Computed values

Formula	Symmetry	Case	Functional	Remark	Result	observed
HfMoSe4	P-6m2	at 6 GPa	rev-vdW-DF2	-	lattice parameter a 3.402 Å; c-axis lattice parameter 12.14 Å; density ρ 8.058 g/cm³; average nearest-neighbor distance 2.583 Å; average Hf-site bond length (6 nearest neighbors) 2.618 Å	-
As4O4SeTe	C2/m	-	PBEsol	doubtful: it includes the strain energy of another functional's geometry	E_form -0.5 eV per atom	-
wurtzite InN	-	-	PBEsol0	-	calculated lowest direct band-gap energy E_dir 1.024 eV	band gap = 0.7 eV (photoluminescence)
TaAlCo₄	No. 216	-	MACE-MPA-0 (machine-learned potential)	-	modulus of rigidity (Hill average) 76.54 GPa; modulus of elasticity (Hill average) 205.5 GPa; c11 306.5 GPa; c12 173.0 GPa; c44 83.89 GPa	-
monoclinic Nb₆C₅	No. 12	uniaxially strained by -2.4% along [100]	PBE	-	lattice parameter a 5.363 Å; lattice parameter b 9.547 Å; c-axis lattice parameter 5.504 Å; density ρ 7.714 g/cm³; average nearest-neighbor distance 2.146 Å; shortest bond length from C to its first coordination sphere 2.106 Å	Nb6C5 (C2/m): a = 5.447, b = 9.435, c = 5.447 Å (diffraction, on the paper's own axes)
RbBSe₃	No. 14	(100) biaxial strain, ε∥ = +1.6%, ε⊥ = 0	PBEsol	-	me* 0.88 m_0	-
Li₅VO₅	No. 15	-	r2SCAN	-	total magnetic moment per atom 0.0 μ_B/atom	-
SnSi3	Fmm2	-0.75% biaxial strain in the (010) plane	PBE	without LO-TO splitting	highest-frequency Γ mode without LO–TO splitting 471 cm^-1	-
Ba₂AlTaO₆	No. 225	-	HSE06@PBE	-	calculated lowest direct band-gap energy E_dir 5.479 eV	-
GeSi₂	No. 74	at p = 3 GPa	Tersoff (force field)	without LO-TO splitting	highest-frequency Γ mode without LO–TO splitting 554 cm^-1	-
SiGe	No. 225	-	CHGNet 0.3.0 (machine-learned potential)	-	atomic volume 18 Å³/atom	-
PbCdSSe	No. 160	-	PBEsol	-	lattice parameter a 4.073 Å; c-axis lattice parameter 19.93 Å; density ρ 7.495 g/cm³; average nearest-neighbor distance 2.813 Å; shortest bond length from Se to its first coordination sphere 2.835 Å; longest center-to-vertex distance in the Se coordination polyhedron 3.007 Å	-